Within GGA-PBE, B2OsTa2 (Cmmm) is found to have a theoretical density of 15.93 g/cm³, a formation energy ΔE_cp relative to the most competing phases of 21 meV per atom, a cohesive energy of 8.07 eV/atom and a N(E_F) of 0.58 per eV per atom. Within r²SCAN, CuEu2Sn2Zn (P3m1) is found to have an E_form of -0.57 eV/atom. Within HSE, AlSiTe3 (P-31m) is found to have a computed bandgap energy of 1.57 eV. Within r2SCAN+U with independent particles and r2SCAN+U's gap, FeNaO2 (Fd-3m) (gap: own, wavelength: 589, thickness: 500) is found to have a linear absorption coefficient at a wavelength of 589 nm of 0.02 per μm, a theoretical maximum solar cell efficiency for a film 500 nm thick of 16.0 % and an electronic contribution to the relative permittivity at the independent-particle level of 4.63. Ni3Pd2Th (Cmmm) was studied in r²SCAN, where its E_form equals -0.45 eV/atom. Within PBEsol, at 300 K with vibrations, B2FeRh4Sc2Si (P4/mbm) is found to have an atomic volume at 300 K with phonon contributions (PBEsol) of 12.27 Å^3/atom. HgNa2Se4Sn (Pmn21) was studied in r²SCAN, where its net spin moment equals 0.00 μ_B/atom. Within HSEsol, ClF4Pb2Rb (P4/mmm) is found to have a computed minimum direct band gap of 4.21 eV, a theoretical density of 6.31 g/cm³ and a formation energy ΔE_cp relative to the most competing phases of 13 meV per atom. Within r²SCAN, LiAlSe2 (P212121) is found to have a computed bandgap energy of 3.53 eV. As measured, LiAlSe2 (Pna21) has a band gap of 3.6 eV (powder, optical band gap). AlInP2 (P1) was studied in r2SCANh, where its computed minimum direct band gap equals 2.61 eV and its theoretical density equals 3.71 g/cm³. In the lab, Al0.5In0.5P (alloy, F-43m) shows a smallest direct gap of 2.61 eV (film, 6e+17 carriers per cm³, p-type cladding layer in laser structure, photoreflectance). GeMn4S8 (F-43m) was studied in GGA-PBEsol, where its maximum on-site magnetic moment equals 0.93 Bohr magnetons, its μ_0M_s equals 0.23 T, its magnitude of the spin polarization at the Fermi level equals 45 % and its energy change from FM to the most stable non-FM ordering equals 20 meV per magnetic atom. Within r²SCAN, TaO2I (Cmcm) is found to have a mean atomic volume of 19.7 Å^3/atom. Within r2SCAN+rVV10, BaGeO2Te (Ima2) is found to have a mean atomic volume of 24.4 Å^3/atom. BBrEu2N2 (Pnnm) was studied in HSE, where its bandgap calculated with the HSE06 hybrid functional equals 1.80 eV. Cl3Er (C2/m) was studied in r²SCAN, where its mean atomic volume equals 31.1 Å^3/atom. BiPuTe (I4/mmm) was studied in r2SCAN+rVV10, where its maximum on-site magnetic moment equals 5.07 Bohr magnetons, its μ_0M_s equals 0.00 T, its magnitude of the spin polarization at the Fermi level equals 0.0 % and its energy change from FM to the most stable non-FM ordering equals -26 meV per magnetic atom. Within GGA-PBEsol, B2NdRh6Tl (Fm-3m) is found to have a theoretical density of 11.38 g/cm³ and a N(E_F) of 0.84 per eV per atom. ZrVB4 (P6/mmm) was studied in r²SCAN, where its theoretical density equals 5.71 g/cm³, its formation energy ΔE_cp relative to the most competing phases equals 46 meV per atom, its cohesive energy equals 6.73 eV/atom and its N(E_F) equals 0.30 per eV per atom. Within r2SCAN+rVV10, Rb3(OH)3·2H2O (P1) is found to have a computed minimum direct band gap of 4.58 eV. FLiNi4O4 (I4/mmm) was studied in r2SCAN+U, where its computed minimum direct band gap equals 3.71 eV. C2CoEu (Amm2) was studied in r²SCAN, where its E_form equals -0.18 eV/atom. F5Fr2OTa (Cm) was studied in r2SCAN+rVV10, where its E_form equals -3.35 eV/atom. LaO4Os (C2/c) was studied in r²SCAN, where its computed bandgap energy equals 0.79 eV. Within r²SCAN, a (1 0 1) slab of AlLaMg (Pnma) is found to have a vacuum work function of 3.09 eV.